When C54 TiSi2 in Fddd is calculated with r2SCAN, the length of lattice vector a is 4.780 Å, the b-axis lattice constant is 8.233 Å, the c-axis length is 8.531 Å, the volumetric mass density is 4.116 g/cm³, the mean distance to the closest neighbouring atom is 2.530 Å and the mean Si–neighbor distance (10 nearest neighbors) is 2.665 Å. Experiment gives it a = 4.8, b = 8.27, c = 8.55 Å (quoted from Rosenkranz and Frommeyer, on the paper's own axes) and a density of 4.13 g/cm³ (orthorhombic, X-ray density).
When Ti3AgS6 in R-3 is calculated with r2SCAN, the length of lattice vector a is 5.951 Å, the c-axis length is 19.17 Å, the volumetric mass density is 3.760 g/cm³, the mean distance to the closest neighbouring atom is 2.447 Å and the minimum atomic pair distance r_min is 2.420 Å.
When tetragonal CaMg₂Au₃ in P4/mmm is calculated with r2SCAN, the length of lattice vector a is 3.369 Å, the c-axis length is 10.27 Å, the volumetric mass density is 9.686 g/cm³, the mean distance to the closest neighbouring atom is 2.881 Å and the mean Ca–neighbor distance (14 nearest neighbors) is 3.260 Å.
When a Pb_Pt center in hexagonal Pt₂Sn₃ in P6₃/mmc (doped with 25% lead) is calculated with r2SCAN, the length of lattice vector a is 4.359 Å, the c-axis length is 14.78 Å, the mean distance between the dopant and its 8 nearest neighbours is 3.360 Å and the relative change in volume per atom is 12.65 %.
When a Hf_In center in orthorhombic lanthanum indate (substituted fraction x = 1/8) is calculated with r2SCAN, the length of lattice vector a is 5.972 Å, the b-axis lattice constant is 8.284 Å, the c-axis length is 5.754 Å, the mean distance between the dopant and its 6 nearest neighbours is 2.093 Å and the relative change in volume per atom is 1.108 %.
When tetragonal Zr₅C₂N₃ in I4/mmm is calculated with r2SCAN, the length of lattice vector a is 3.279 Å and the c-axis length is 23.21 Å.
We ran r2SCAN on a Zr_Sc center (next to 1 Cu and 7 Pd) in trigonal Sc₃Pd₂Cu in P-3m1 (substituted fraction x = 1/18) and found that its length of lattice vector a is 4.637 Å, its c-axis length is 11.39 Å, its mean distance between the dopant and its 8 nearest neighbours is 2.813 Å and its relative change in volume per atom is 0.377 %.
When tetragonal Tl₂MnSnTe₄ in I-42m is calculated with r2SCAN (remark: not the ground state), the length of lattice vector a is 8.659 Å and the c-axis length is 7.126 Å. Experimentally, Tl2MnSnTe4 (I-42m) has a = 8.45 Å.
We ran r2SCAN on cubic PtAg₇ in Fm-3m and found that its length of lattice vector a is 8.147 Å.
When KC2N2I in C2/m is calculated with r2SCAN, the length of lattice vector a is 7.392 Å, the b-axis lattice constant is 4.530 Å and the c-axis length is 9.042 Å.
We ran r2SCAN on a Cl_Te center (next to 5 Ba and 1 Ca) in orthorhombic ordered Ba₀.₇₅Ca₀.₂₅Te in Cmmm (substituted fraction x = 1/16) and found that its length of lattice vector a is 9.701 Å, its b-axis lattice constant is 13.83 Å, its c-axis length is 4.836 Å, its mean distance between the dopant and its 6 nearest neighbours is 3.485 Å and its relative change in volume per atom is -1.462 %.
When Fr4TlF5 in I4 is calculated with HSE06, the length of lattice vector a is 9.599 Å and the c-axis length is 6.232 Å.
We ran r²SCAN+rVV10 on Li substituting for C in rhombohedral graphite (C) in R-3m (1 in 64) and found that its length of lattice vector a is 2.460 Å.
We ran r2SCAN on a P_S center (site 3 of 4) in rhombohedral Cd₄Zn₃S₄Se₃ in R3m (substituted fraction x = 1/12) and found that its length of lattice vector a is 4.071 Å, its c-axis length is 70.90 Å, its mean distance between the dopant and its 4 nearest neighbours is 2.446 Å and its relative change in volume per atom is 0.118 %.
When an Al_Ni center (next to 9 Ni and 3 Pd) in hexagonal PdNi₅ in P-62m (substituted fraction x = 1/30) is calculated with r2SCAN, the length of lattice vector a is 4.362 Å, the c-axis length is 4.157 Å, the mean distance between the dopant and its 12 nearest neighbours is 2.528 Å and the relative change in volume per atom is 0.349 %.
We ran r2SCAN on Sb substituting for Se (next to 4 Ag and 2 Bi) in Ag3BiSe4 in C2/m (1 in 16) and found that its length of lattice vector a is 11.05 Å, its b-axis lattice constant is 8.108 Å, its c-axis length is 4.201 Å, its mean distance between the dopant and its 6 nearest neighbours is 2.931 Å and its relative change in volume per atom is 0.937 %.
When Cd substituting for Ag in MgLaAg2 in P63/mmc (1 in 16) is calculated with r2SCAN, the length of lattice vector a is 4.874 Å, the c-axis length is 9.399 Å, the mean distance between the dopant and its 11 nearest neighbours is 3.153 Å and the relative change in volume per atom is 0.586 %.
When S substituting for N (site 4 of 4) in Ta2Nb4VN7 in P-6m2 (3.57% S) is calculated with r2SCAN, the length of lattice vector a is 2.939 Å, the c-axis length is 20.01 Å, the mean distance between the dopant and its 6 nearest neighbours is 2.298 Å and the relative change in volume per atom is 1.536 %.
When a Zn_Cd center in monoclinic ordered CdSnP₀.₅As₁.₅ in C2 (substituted fraction x = 1/8) is calculated with r2SCAN, the length of lattice vector a is 13.31 Å, the b-axis lattice constant is 6.068 Å, the c-axis length is 6.040 Å, the mean distance between the dopant and its 4 nearest neighbours is 2.491 Å and the relative change in volume per atom is -1.395 %.
When Ir substituting for Sn (site 1 of 2) in SnS2 in R-3m (1 in 12) is calculated with r²SCAN+D3(BJ), the length of lattice vector a is 3.657 Å, the c-axis length is 52.69 Å, the mean distance between the dopant and its 6 nearest neighbours is 2.386 Å and the relative change in volume per atom is -1.852 %.
We ran r2SCAN on a freestanding sheet of Hf₂TiS₅Se and found that its length of lattice vector a is 3.605 Å, its b-axis lattice constant is 18.70 Å and its z_max − z_min of the atomic positions is 3.046 Å.
We ran r2SCAN on orthorhombic Sc₄ZrN₅ in Immm and found that its length of lattice vector a is 3.193 Å, its b-axis lattice constant is 4.509 Å, its c-axis length is 15.97 Å, its volumetric mass density is 4.928 g/cm³, its mean distance to the closest neighbouring atom is 2.242 Å and its minimum atomic pair distance r_min is 2.232 Å.
When a S_Se center in triclinic KAgCdSe₂ in P-1 (substituted fraction x = 1/12) is calculated with HSE06, the length of lattice vector a is 5.934 Å, the b-axis lattice constant is 7.122 Å, the c-axis length is 7.366 Å, the mean distance between the dopant and its 3 nearest neighbours is 2.523 Å and the relative change in volume per atom is -0.646 %.
When monoclinic Zr₄NbCN₄ in Cm is calculated with r2SCAN, the length of lattice vector a is 5.615 Å, the b-axis lattice constant is 3.242 Å and the c-axis length is 13.29 Å.